Computed values

ZnMgO2 (space group #123), -2.4% uniaxial strain along [110], other dimensions held
functional: HSE06@PBE
calculated band gap: 3.41 eV
experiment: ZnMgO2 (alloy, P63mc): band gap 4.5 eV (film)

TaV4C5 (space group #139)
functional: DFT (PBEsol)
calculated band gap: 0.00 eV

Ga4SbP3 (space group P-43m)
functional: DFT (PBEsol)
calculated band gap: 0.34 eV

CrTaN2 (space group #187)
functional: DFT (PBEsol)
calculated band gap: 0.00 eV

wurtzite SiGe (space group #186)
functional: GW (G₀W₀@LDA)
calculated band gap: 0.80 eV
experiment: Si0.5Ge0.5 (alloy, amorphous): optical gap 1.45 eV (film, hydrogenated a-Si,Ge:H, about 50 at.% Ge, glow discharge, Tauc plot)

strontium selenide (space group #225)
functional: HSE06@PBE
calculated band gap: 3.01 eV
experiment: optical gap 3.73 eV (NaCl type, 300 K, absorption edge)

MoWSe2Te2 (space group #156), +3% biaxial strain in the (0001) plane
functional: HSE06 hybrid DFT
calculated band gap: 0.66 eV

TiRuO3 (space group R3c), at 2.5 GPa
functional: DFT-LDA
calculated band gap: 0.41 eV

GaB3N2As2 (space group #25), at 4 GPa
functional: PBE0@PBE
calculated band gap: 1.57 eV

Sn3S2Te3Se, two-dimensional (2D) nanosheet
functional: DFT (PBEsol)
remark: doubtful: the gap is so narrow that the bands may be crossed or inverted
calculated band gap: 0.14 eV

SnGeSi2O8 (space group Cmm2), -1% biaxial strain in the (001) plane
functional: HSE06@PBE
calculated band gap: 4.59 eV

beta-zirconium
functional: r2SCAN meta-GGA
calculated band gap: 0.00 eV
experiment: band gap 0 eV (β (bcc), metallic, no gap)

4H-GeC (space group P63mc)
functional: HSE06@PBE
calculated band gap: 2.98 eV

indium monoselenide (space group #140), -2% uniaxial strain along [001]
functional: LAK
calculated band gap: 0.42 eV
experiment: unstrained InSe (layered bulk crystal, polytype not specified, R3m): band gap 1.35 eV (optical transmission)

w-BN (space group P63mc), +2% biaxial strain in the (11-20) plane
functional: PW91
calculated band gap: 5.26 eV
experiment: unstrained BN (hexagonal, P63/mmc): band gap 5.97 eV (single crystal)

Sr2CaMoO6 (space group Fm-3m), at 8 GPa
functional: HSE06 hybrid DFT
calculated band gap: 3.52 eV
experiment: Sr2CaMoO6 (P21/c) at ambient pressure: band gap 2.7 eV (powder, diffuse reflectance)